ScOF (P21/c): theory against experiment

Volume
- measured: 11.46 Å³/atom (diffraction)
- calculated, r²SCAN: 12.3 Å³/atom